First-principles data

According to PBE, a neutral H interstitial in AgInCr2O8 (I-4) (24-atom cell) (remark: doubtful: the moment doesn't fit the electron count, so bands are partly filled on this k-mesh) has a total magnetization of the cell of 0.674 Bohr magnetons and a maximum atom-resolved spin moment of 0.447 Bohr magnetons. At the PBE level, α-Bi₂Pd (C2/m, No. 12) shows a cell length a of 12.89 angstrom, a b lattice parameter of 4.332 angstrom, a c-axis length of 5.755 angstrom, a crystallographic density D_x of 11.13 g/cm^3, a mean NN distance of 2.882 angstrom and a β (conventional cell) of 103.3 degrees. When it is measured, a = 12.74, b = 4.25, c = 5.665 Å (X-ray diffraction, on the paper's own axes) and the density is 11.5 g/cm³ (froodite, synthetic, measured). According to SevenNet-0 (machine-learned potential), a neutral Al-site vacancy (V_{Al}) (site 1 of 2) in InAl₂N₃ (P6₃mc, No. 186) (36-atom supercell, referenced to the pure elements) has an E_form of 8.18 eV. According to MACE-MPA-0 (machine-learned potential), the ordered Zr₀.₅Ti₀.₅O₂ (100) surface (Pmn2₁, No. 31) (slab thickness = 7.9 Å) has a surface energy per unit area of 0.49 J m-2. At the PBE0@PBE level, a neutral In-on-Al antisite in MgInAlO4 (R3m) (28-atom cell) shows a calculated maximum bandgap in the neighbourhood of the Fermi energy of 4.637 eV and a calculated energy gap between occupied and unoccupied states of 4.637 eV. According to HSE06, InGaSe2 (P-3m1) has a calculated min. direct gap of 1.241 eV. At the r²SCAN+D4 level, AgAu (R-3m) shows a density of states within about 0.4 eV of the Fermi energy of 0.260 states/eV per atom. According to PET-OMat-S (machine-learned potential), MgSnAs2 (R3m) has a compression modulus of 42 GPa. According to r2SCAN, the W₂B (101) surface (I4/mcm, No. 140) (slab thickness = 9.0 Å) has a calculated VBM–CBM gap of 0.00 eV. In experiments on bulk W2B (I4/mcm), the band gap is 0 eV (a metal, no gap). According to PBE, the (110) surface of B2 CoGa (Pm-3m) (12.2 Å film) has a density of states within about 0.2 eV of the Fermi energy of 0.599 states/eV per atom. According to PBE, the wurtzite GaP (10-10) surface (slab thickness = 13.2 Å) (remark: doubtful: it includes the strain energy of another functional's geometry) has a surface energy per unit area of 0.63 J m-2. As measured, GaP (F-43m) has a surface energy of 2 J/m² (single crystal, (111) face, indentation bend fracture). According to PW91, the (11-20) surface of MgZnTe2 (R3m) (11.0 Å film) has a valence band maximum below the vacuum level of 5.50 eV. According to PET-OMat-S (machine-learned potential), TiVO4 (I-4m2) has a lowest ω_opt(Γ) (< 0 if imaginary) of 88.39 1/cm. According to LAK, a neutral Se vacancy (6-fold site) in Ti3Se4 (P63/m) (28-atom cell, Ti-rich) (remark: doubtful: it includes the strain energy of another functional's geometry) has an E_form of 1.26 eV. At the LDA level, the LaCo₂Ge (11-20) surface (R-3m, No. 166) (slab thickness = 8.1 Å) shows a mean NN distance of 2.395 angstrom, a vertical distance between the film's topmost and bottommost nuclei of 6.460 angstrom and a separation of the closest pair of atoms of 2.307 angstrom. According to r2SCAN, Au on the Cd site (Au_{Cd}) in CdCr₂Se₄ (I4₁/amd, No. 141) (1 out of 4) (remark: doubtful) has a ⟨d⟩ from the doped site to its 4 NNs of 2.562 angstrom.